Calculated properties

According to HSE06, the Ni-Cu-Ag-Al compound Ni6CuAgAl4 (No. 139) has a formation energy of -0.43 eV per atom.

At the PET-OMat-S (machine-learned potential) level, the Y-Ag-Al compound YAg3Al2 (No. 65) shows a formation energy of -0.32 eV per atom.

According to MS-B86bl, TaW3S5Te3 (No. 6) (remark: doubtful: it includes the strain energy of another functional's geometry) has a formation energy of -0.49 eV per atom.

According to BEEF-vdW, ZrTaCrC (P-6m2) has a formation energy of -0.05 eV per atom.

At the TPSS level, Hf3SSe2Te3 (No. 156) (remark: doubtful: it includes the strain energy of another functional's geometry) shows a formation energy of -1.13 eV per atom.

According to LDA, HfSn4S4Se6 (No. 156) has a formation energy of -0.62 eV per atom.

According to PET-OMat-S (machine-learned potential), RbSiTe2 (No. 140) has a formation energy of -0.39 eV per atom.

At the PBEsol level, the Zn-Ga-Mg compound Zn2GaMg (No. 51) shows a formation energy of -0.05 eV per atom.

According to PET-OMAD-S (machine-learned potential), the La-Al-In compound La3Al2In4 (No. 12) has a formation energy of -0.44 eV per atom.

At the SCAN level, TiPdGe (titanium palladium germanide) (No. 62) (remark: doubtful: it includes the strain energy of another functional's geometry) shows a formation energy of -0.83 eV per atom.

According to WC, Ca3Hg2As4 (calcium mercury arsenide) (No. 12) (remark: doubtful: it includes the strain energy of another functional's geometry) has a formation energy of -0.74 eV per atom.

At the r2SCAN level, Al7N5As2 (No. 160) shows a formation energy of -1.05 eV per atom.

According to LDA, CsRbPdC2 (P3m1) has a formation energy of 0.06 eV per atom.

At the OFR2 level, the Ta-Nb-Co compound Ta3Nb4Co6 (No. 166) (remark: doubtful: it includes the strain energy of another functional's geometry) shows a formation energy of -0.23 eV per atom.

According to vdW-DF-cx, the V-Hg compound VHg (No. 11) (remark: doubtful: it includes the strain energy of another functional's geometry) has a formation energy of 0.11 eV per atom.

At the N12 level, Li2O (lithium oxide) (No. 141) (remark: doubtful: it includes the strain energy of another functional's geometry) shows a formation energy of -1.42 eV per atom. In the lab, Li2O (Fm-3m) shows a formation enthalpy of -598 kJ/mol (298 K, Kubaschewski thermochemical tables).

At the r2SCAN level, InB2Sb3 (No. 44) shows a formation energy of 0.31 eV per atom.

At the r2SCAN level, Ti4AlC2Te (P-6m2) shows a formation energy of -0.79 eV per atom.

According to r2SCAN+rVV10, In2CuGeO5 (P3m1) has a formation energy of -1.19 eV per atom.

At the TPSS level, trirutile zinc tantalate (remark: doubtful: it includes the strain energy of another functional's geometry) shows a formation energy of -2.52 eV per atom.

According to LAK, Ir4Al5Ge (iridium aluminum germanide) (No. 65) (remark: doubtful: it includes the strain energy of another functional's geometry) has a formation energy of -0.64 eV per atom.

At the RPA@r2SCAN level, Na2NbVS4 (P-6m2) (remark: doubtful: it includes the strain energy of another functional's geometry) shows a formation energy of -1.39 eV per atom.

According to r2SCAN, Ta2CN (No. 123) has a formation energy of -0.86 eV per atom.

According to PET-OMat-S (machine-learned potential), the Fe-Co-Pd-Ni compound Fe7Co3PdNi3 (No. 99) has a formation energy of -0.01 eV per atom.

According to PBEsol, the Ti-Pd-Ni-Al compound Ti2PdNi3Al2 (No. 156) has a formation energy of -0.59 eV per atom.

According to PET-OMat-S (machine-learned potential), the Sc-Co-Zn compound Sc3Co4Zn (No. 166) has a formation energy of -0.27 eV per atom.

According to r2SCAN+D3(BJ), C6H6AlIO2 (P-1) has a formation energy of -0.45 eV per atom.

At the PBEsol level, ScAl6GaP8 (scandium aluminum gallium phosphide) (No. 156) shows a formation energy of -0.57 eV per atom.

At the PBEsol level, Zr4GaSiC2 (No. 187) shows a formation energy of -0.83 eV per atom.

According to r2SCAN, SrGeF (No. 166) has a formation energy of -2.38 eV per atom.

According to r2SCAN, Rb3Na6SbAs2O12 (No. 23) has a formation energy of -1.86 eV per atom.

According to HSE06, the V-Pt compound V3Pt5 (No. 123) has a formation energy of -0.64 eV per atom.